DFT results

NiPS3 (space group No. 12) / r²SCANh / volume: 19.6 Å³/atom
brucite MgO2H2 / MACE-MPA-0 (a learned potential that was trained on PBE), at its own relaxed structure and not DFT's / volume: 8.4 Å³/atom; vs observed: volume 8.20 Å³/atom (diffraction)
AuHf (space group No. 129) / PET-MAD (a learned potential that was trained on r²SCAN), at its own relaxed structure and not DFT's / volume: 19.3 Å³/atom
V4Ba2Te3O18 (space group No. 15) / BEEF-vdW (remark: it relaxed far from the starting structure) / volume: 16.6 Å³/atom; vs observed: volume 15.09 Å³/atom (293 K, diffraction)